crystal, symmetry, lab value, theory, cell volume per atom [Å³ per atom]
silver trifluoride, P6122, -, r²SCAN, 14.1
Co3O2(BO3), P2/m, Co3O2(BO3) (Pbam): volume = 9.17 Å³/atom (diffraction), r2SCAN+U, 9.2
Pa2MnO6, P42/mnm, -, r2SCAN+U, 14.6
(SBr2)(POBr3), P21/m, -, r2SCAN+D4, 30.6
AuAgLa, Imm2, -, r²SCAN, 24.2
NiNaF4, Cmc21, -, r²SCAN, 12.0
Fe6LiGe6, P6/mmm, -, r²SCAN, 13.6
Cr3Fe2CaO8, R-3m, -, r²SCAN, 10.9
cerium oxychloride, P4/nmm, volume = 19.08 Å³/atom (diffraction), r2SCAN+rVV10, 18.7
CoCrB2O6, R-3, -, r2SCAN+U, 8.3
lithium nickel oxide, Cc, -, r²SCAN, 8.4
NaP, P212121, volume = 21.60 Å³/atom (diffraction), LAK, 20.9
silver plumbite, C2/c, volume = 17.30 Å³/atom (diffraction), PBE, 18.7
AlKTe2, I-42d, -, r2SCAN+rVV10, 35.2
Fe3MnY4O12, P21/c, -, r²SCAN, 11.2
VCa2O4, Cmce, -, r2SCAN+U, 11.9